We ran r2SCAN on Bi_Nb in Z phase (NbCrN) (25% Bi) and found that its lattice constant a is 3.068 Å, its lattice constant c is 7.571 Å, its mean distance from the doped site to its 5 nearest neighbours is 2.371 Å and its change in volume per atom is 7.149 %.

We ran PBEsol on the (100) surface of LuNi2B2C (I4/mmm) (3.4 Å film) and found that its calculated band gap is 0.00 eV. When bulk LuNi2B2C (I4/mmm) is measured, the band gap is 0 eV (a metal, no gap).

When Se substituting for Cl in α-BeCl2 (Ibam) (5% Se) is calculated with r2SCAN+D3(BJ), the lattice constant a is 5.120 Å, the lattice constant b is 9.799 Å, the lattice constant c is 5.211 Å, the mean distance from the doped site to its 2 nearest neighbours is 2.207 Å and the change in volume per atom is 0.888 %.

We ran rVV10 on SnSb₂Se₂Te₂ (R3m) and found that its volume is 31.3 Å³ per atom.

We ran PBE on LuReNiAl (F-43m) (remark: doubtful: it includes the strain energy of another functional's geometry) and found that its energy of formation is -0.03 eV per atom.

When ReMoWO9 (P3m1) is calculated with LDA, the energy of formation is -2.23 eV per atom.

When NaFeO₂ (C2/m) is calculated with PBEsol, the largest spin moment on one atom is 3.517 μB. Experiment gives NaFeO2 (β, Pna21) an ordered moment of 4.2 μB (for Fe, 290 K).

We ran PBE on the Fe₂Ni₃Al₅(010) surface (C2/m) (5.9 Å film) (remark: doubtful: it includes the strain energy of another functional's geometry) and found that its surface energy is 1.98 J/m².

We ran PBE on a (0001) film of Fe3Ni2 (about 8 Å thick ({111} on the underlying cubic axes), with W for the outermost Fe) and found that its net moment is 0.79 μB per atom.

When the CaBe2Ge2-type LaNi₂As₂(100) surface (4.2 Å film) is calculated with PBE, the density of states within about 0.2 eV of the Fermi level is 0.592 states/eV per atom.

When a neutral Si-on-Ge antisite in WGeSi (I4mm) (27-atom cell, from the pure elements) is calculated with AM05 (remark: doubtful: it includes the strain energy of another functional's geometry), the defect formation energy is -0.68 eV.

When MgSiO₃ (C2/m) is calculated with revPBE (remark: doubtful: it includes the strain energy of another functional's geometry), the energy of formation is -2.54 eV per atom. Measurements on MgSiO3 (enstatite, Pbca) find a formation enthalpy of -1545.1 kJ/mol, or -3.2028 eV/atom (298 K).

When FeCoSi₄ (R-3m) is calculated with PBE, the lattice constant a is 3.800 Å and the lattice constant c is 18.59 Å.

When a (111)-oriented slab of Cr (about 11 Å thick, with Fe for the outermost Cr) is calculated with r2SCAN (remark: doubtful), the work function is 4.03 eV.

When TiWGe₂Si₂ (F222) is calculated with PBE, the calculated band gap is 0.00 eV.

When the AgGaSbCl(11-20) surface (R3m) (4.4 Å film) is calculated with PBE+rVV10L, the calculated smallest direct gap is 2.145 eV.